Crystal; Symmetry; System; measured; Theory; Remark; Calculated band gap [eV]
GaIn2As3; I-4m2; -; -; PBE+D4; -; 0.00
SrCaTa2O6; P4/mmm; -; -; LAK; -; 0.00
Sb2S3; R-3m; -1.5% biaxial strain in the (0001) plane, other dimensions held; unstrained Sb2S3 (orthorhombic): band gap = 1.7 eV (0 K, approximate); rVV10; -; 0.24
ordered ZnS0.5Se0.5; R3m; +0.75% uniaxial strain along [1-100]; -; HSE06@PBE; -; 2.34
MoW2O9; P-3m1; -0.75% biaxial strain in the (0001) plane; -; PBE; -; 0.23
ZrS2; P-3m1; -; band gap = 1.68 eV (1T octahedral layered); HSE06@PBE; -; 1.62
AgO2; Fd-3m; on the lattice of CuO2; -; PBE; -; 0.00
GaInO3; P63/mmc; -; GaInO3 (β-Ga2O3 type, C2/m): band gap = 3.3 eV (approximate); PBE0; -; 3.65
ordered Sn0.25Ge0.25Si0.5O2; C2; -2% biaxial strain in the (010) plane; -; r²SCAN; -; 4.10
Sn5MgO6; P4mm; -1.2% biaxial strain in the (001) plane; -; r²SCAN+D3(BJ); -; 0.40
rocksalt strontium telluride; Fm-3m; -; smallest direct gap = 3.6 eV (optical spectroscopy); HSE06@PBE; -; 2.40
ZrAl2BaO6; R32; -; -; PBEsol; doubtful; 3.05
ordered Sn0.5Ge0.25Si0.25; Pmm2; +1.5% biaxial strain in the (100) plane, other dimensions held; -; PBE; -; 0.00
HgRh2Cd4Si; R3m; -; -; LDA; -; 0.00
TiSn3S3Se5; P3m1; -; -; HSE06; -; 0.93
zincblende mercuric oxide; -; -; HgO (Pnma): band gap = 2.15 eV (300 K); PBE0; doubtful: the k-mesh, or the interpolation on it, may be too coarse; 0.63